Formula & Space group & Method & Polycrystalline shear modulus G [GPa] & Isotropic modulus of elasticity E [GPa] & Aggregate Poisson's ratio & Elastic constant C11 [GPa] & Elastic constant C12 [GPa] & Elastic constant C13 [GPa] & expt. \\
\hline
CaZn2 & Imma, #74 & vdW-DF-cx & 26.3 & 67.3 & 0.279 & 115 & 16.4 & 37.4 & - \\
zircon-type DyVO4 & - & AM05 & 52.0 & 138 & 0.331 & 245 & 47.9 & 85.7 & C11 242 GPa, C12 50 GPa (tetragonal I4_1/amd, 298 K, Brillouin scattering) \\
LuNi2B2C & I4/mmm, #139 & revPBE+D3 & 79.7 & 211 & 0.326 & 292 & 176 & 141 & C11 293.9 GPa (77 K, ultrasonic phase method), C12 163.4 GPa (77 K, ultrasonic phase method) \\
B27 FeB & - & vdW-DF2 & 121 & 313 & 0.289 & 333 & 191 & 169 & Young's modulus 343 GPa (298 K), Poisson's ratio 0.15 \\